Ce2Rh3Ge5 (Ibam): calculated and measured properties

### Band gap
| source | value | notes |
|---|---|---|
| r2SCAN meta-GGA | 0.00 eV | calculated |
| expt. | 0 eV | a metal, no gap |